DFT results

At the TPSS level, cubic NNb in Fm3̄m, No. 225 shows a near-Fermi-level density of states (DOS, window half-width ≈ 0.2 eV) of 0.432 states/eV per atom and a ⟨v_F⟩ of 8.923 10⁵ m/s. At the PW91 level, InGaAlN3 in P3m1 (remark: doubtful) shows a m_h* (harmonic average over directions) of 0.358 m0. According to PBEsol, ZrNiAl in P-62m has a near-Fermi-level density of states (DOS, window half-width ≈ 0.2 eV) of 0.536 states/eV per atom. At the PBEsol level, Ni in Im-3m shows a near-Fermi-level density of states (DOS, window half-width ≈ 0.2 eV) of 1.810 states/eV per atom, a ⟨v_F⟩ of 2.458 10⁵ m/s, a spin polarization near E_F of -67.96 % and a highest spin magnetic moment among all atomic sites of 0.581 Bohr magnetons. Experiment gives Ni (Fm-3m) an ordered moment of 0.62 μB (for Ni, neutron scattering). At the r²SCAN level, monoclinic PdPtSi₄Ti₂ in Pm, No. 6 shows a volume per atom of 14.7 Å³/atom. At the HSEsol level, tetragonal AlAs₃In₄P₂ in I4̄m2, No. 119 shows a computed lowest direct bandgap of 1.125 eV. At the PBE level, anti-Th3P4-type La₄Sb₃ (-2.4% uniaxial strain along [111]) shows a volume per atom of 32.4 Å³/atom. In experiments on unstrained La4Sb3 (I-43d), the volume is 32.08 Å³/atom (diffraction). According to PBEsol, rhombohedral PbSe₂Sr in R3̄m, No. 166 (on the lattice of CaPbSe2) (remark: without LO-TO splitting) has an ω_max(Γ) of 161 1/cm. According to PBE0@PBE, rhombohedral S₇SeSn₄ in R3m, No. 160 (+1.5% uniaxial strain along [1-100], other dimensions held) has a computed E_g of 2.44 eV. At the PBEsol level, YGaN2 in P3m1 shows a unit-cell parameter a of 3.520 Å, a lattice parameter c of 5.450 Å, a theoretical density of 5.300 g cm⁻³, an average nearest-neighbor distance of 2.020 Å, a shortest bond length from Y to its first coordination sphere of 2.156 Å and a longest Y bond length in the first coordination shell of 2.310 Å. At the r²SCAN level, hexagonal La₅Pb₃ in P6₃/mcm, No. 193 (-1.2% biaxial strain in the (0001) plane) shows a computed E_g of 0.00 eV. At the PBEsol level, L10 FeNi in P4/mmm, No. 123 (+0.75% biaxial strain in the (001) plane) shows a total magnetic moment per atom of 1.62 μB/atom. Experiment gives unstrained Fe0.5Ni0.5 (alloy, Fm-3m) a saturation moment per atom of 1.56 μB (single crystal, 300 K, disordered, volume magnetization). At the PBE0@PBE level, Sn2S3Se in P3m1 (-1% biaxial strain in the (0001) plane) shows a computed E_g of 1.91 eV. According to PBEsol, Ta3CN2 in Amm2 (+1% biaxial strain in the (010) plane) has a volume per atom of 11.6 Å³/atom. At the PET-MAD-S 1.6 (machine-learned potential) level, La2Ru6SiGe3 in P-6m2 (-3.6% biaxial strain in the (0001) plane, other dimensions held) shows an elastic strain energy of 51.87 meV atom⁻¹ and a mean in-plane stress σ_∥ (positive = tensile) of -14.63 GPa. At the SevenNet-l3i5 (machine-learned potential) level, trigonal C₆Si₅Sn in P3m1, No. 156 shows a C44 of 99.16 GPa. According to PBE, rhombohedral Al₄As₃BSb₂ in R3m, No. 160 (remark: doubtful: it includes the strain energy of another functional's geometry) has a heat of formation of -0.07 eV/atom. At the PBEsol level, La2V2O9 in C2/m (at 5 GPa) shows a volume per atom of 12.6 Å³/atom. According to PET-OMat-S (machine-learned potential), Ta2Ru3Ni3 in Pmmm has a heat of formation of -0.30 eV/atom. At the revPBE+D3(BJ) level, InGaN2 in R3m shows a volume per atom of 13.8 Å³/atom. According to PBE, orthorhombic Cl₂Cu₃NbP₂ in Fmm2, No. 42 (at 3 GPa) has a volume per atom of 19.5 Å³/atom. At the PBE+D3(BJ) level, 2H-WSe2 in P63/mmc (at 1.5 GPa) (remark: without LO-TO splitting) shows an ω_max(Γ) of 309 1/cm. In experiments on WSe2 (P63/mmc) at ambient pressure, the highest zone-centre phonon is 310 cm⁻¹ (resonant Raman scattering). At the PBEsol level, trigonal InLiS₂ in P3m1, No. 156 shows a theoretical density of 3.447 g cm⁻³, an average nearest-neighbor distance of 2.399 Å, a unit-cell parameter a of 3.975 Å and an average In-site bond length (4 nearest neighbors) of 2.499 Å. Experiment gives InLiS2 (Pna21) a density of 3.52 g/cm³ (single crystal, as-grown, yellowish). At the PBEsol level, tetragonal Ni₃Ta shows a heat of formation of -0.38 eV/atom.